{"compound": "InGa6As4Sb3", "space_group": "Cm", "method": "r2SCAN", "remark": "without LO-TO splitting", "highest-frequency Γ mode without LO–TO splitting [cm⁻¹]": 255}
{"compound": "rhombohedral NaO6Pb2Ru", "space_group": "R3", "method": "PBEsol", "computed band gap [eV]": 0.0}
{"compound": "hexagonal AlTa", "space_group": "P6_3/mmc", "method": "PET-OMAD-S (machine-learned potential)", "bulk modulus K [GPa]": 157}
{"compound": "pyrite platinum pernitride", "system": "(001) plane strained biaxially by +2.4%, remaining dimensions unchanged", "method": "PBEsol", "remark": "doubtful", "static relative permittivity": 24}
{"compound": "monoclinic Ge2NbTi", "space_group": "P2/m", "method": "PBEsol", "atomic volume [A^3/atom]": 16}
{"compound": "ZnPS3", "space_group": "R-3", "method": "DD-RSH-CAM", "computed band gap [eV]": 3.8, "experiment": "ZnPS3 (C2/m): band gap = 3.3 eV (optical absorption)"}
{"compound": "ScCu2Al", "space_group": "Fm-3m", "method": "PET-OMat-S (machine-learned potential)", "ΔHf [eV atom⁻¹]": -0.4}
{"compound": "orthorhombic BaIn2", "space_group": "Imma", "method": "LDA", "atomic volume [A^3/atom]": 30}
{"compound": "A15 Mo3Al", "space_group": "Pm-3n", "method": "PBEsol", "atomic volume [A^3/atom]": 15}
{"compound": "hexagonal N3Ti2Zr", "space_group": "P-6m2", "method": "r2SCAN", "atomic volume [A^3/atom]": 10}
{"compound": "orthorhombic cadmium stannate", "space_group": "Pbam", "system": "+2.25% uniaxial deformation along [001]", "method": "r2SCAN", "remark": "without LO-TO splitting", "highest-frequency Γ mode without LO–TO splitting [cm⁻¹]": 606}
{"compound": "orthorhombic CHf2N2V", "space_group": "Imm2", "method": "PBEsol", "remark": "not the ground state; doubtful", "bulk modulus K [GPa]": 269}
{"compound": "K2Li2PtO4", "space_group": "C2/m", "method": "r2SCAN", "remark": "without LO-TO splitting", "highest-frequency Γ mode without LO–TO splitting [cm⁻¹]": 714}
{"compound": "MgNiIn", "space_group": "I4mm", "method": "SevenNet-l3i5 (machine-learned potential)", "second-order elastic constant C44 [GPa]": 42.91, "Poisson's ratio (Voigt–Reuss–Hill average)": 0.367, "vL (polycrystal) [km s⁻¹]": 3.935, "transverse sound velocity vt of the polycrystalline aggregate [km s⁻¹]": 1.806, "Debye temperature derived from elastic moduli [K]": 236.7}
{"compound": "CaC2-type barium peroxide", "system": "+1.5% uniaxial deformation along [001]", "method": "r2SCAN", "atomic volume [A^3/atom]": 17, "experiment": "unstrained BaO2 (I4/mmm): volume = 16.52 Å³/atom (diffraction)"}
{"compound": "LiCa2PSe", "space_group": "P4/mmm", "system": "-3% biaxial strain in the (001) plane", "method": "DD-r2SCANH", "computed minimum direct band gap [eV]": 2.610}
{"compound": "tetragonal AlCd2NaS4", "space_group": "I-42m", "method": "PET-OMat-S+D3(BJ) (machine-learned potential)", "atomic volume [A^3/atom]": 24}
{"compound": "Y4Sb2S3", "space_group": "P-3m1", "method": "rVV10", "lowest q = 0 optical phonon frequency ν_opt (minus sign if imaginary) [cm⁻¹]": 35.25}
{"compound": "monoclinic HfIr6Sc4Ti", "space_group": "C2/m", "system": "biaxially strained by -1% in the (100) plane", "method": "PBEsol", "lowest q = 0 optical phonon frequency ν_opt (minus sign if imaginary) [cm⁻¹]": 71.41}
{"compound": "orthorhombic AuNbZn2", "space_group": "Cmmm", "method": "PBEsol", "DOS within ~0.4 eV of EF [states/eV per atom]": 0.408, "largest normal-mode wavenumber at the simulation cell's Brillouin-zone center [cm⁻¹]": 226.8}
{"compound": "tetragonal AsMgRu", "space_group": "P4/nmm", "method": "r2SCAN", "DOS within ~0.2 eV of EF [states/eV per atom]": 0.547, "directionally averaged bare plasma frequency [eV]": 3.864, "intraband plasma frequency ωp (E ∥ ab) [eV]": 4.429, "Drude plasma energy ħω_p along the c axis [eV]": 2.357, "direction-averaged resistivity scaling figure of merit (ρ0λ) [10⁻¹⁶ Ω m²]": 13.79, "ρ0λ within the basal plane [10⁻¹⁶ Ω m²]": 10.66}
{"compound": "rhombohedral Cl3NaZn", "space_group": "R-3", "method": "LDA", "ΔHf [eV atom⁻¹]": -1.7}
{"compound": "Al2GaN2As", "space_group": "P3m1", "method": "MS-B86bl", "DOS within ~0.2 eV of EF [states/eV per atom]": 0.155}
{"compound": "normal spinel magnesium aluminate", "system": "biaxially strained by -2% in the (110) plane", "method": "PBEsol", "atomic volume [A^3/atom]": 9, "experiment": "unstrained MgAl2O4 (Fd-3m): volume = 9.45 Å³/atom (diffraction)"}
{"compound": "orthorhombic ordered HgSe0.5Te0.5", "space_group": "Pmn2_1", "method": "Stillinger-Weber (force field)", "atomic volume [A^3/atom]": 31}
{"compound": "trigonal AlSc3Zn2", "space_group": "P-3m1", "method": "HSE06", "ΔHf [eV atom⁻¹]": -0.4}
{"compound": "tetragonal gallium niobate", "space_group": "I-4", "system": "constrained to the GaVO4 lattice", "method": "HSE06", "computed band gap [eV]": 6.4}
{"compound": "CaCP2", "space_group": "R-3m", "method": "r2SCAN", "computed band gap [eV]": 0.9}
{"compound": "trigonal C2LaNSc2", "space_group": "P-3m1", "method": "MACE-MPA-0 (machine-learned potential)", "ΔHf [eV atom⁻¹]": -0.5}
{"compound": "SnMo3Se8", "space_group": "R-3", "method": "HSE06", "ΔHf [eV atom⁻¹]": -0.3}
{"compound": "trigonal CsF6GeLi", "space_group": "P312", "system": "biaxially strained by -1.5% in the (0001) plane", "method": "HSE06", "perpendicular strain ε⊥ along the (0001) normal [%]": 0.926}
{"compound": "Zn3Se2Te", "space_group": "Pmm2", "method": "r2SCAN", "effective mass of electrons [m_e]": 0.12}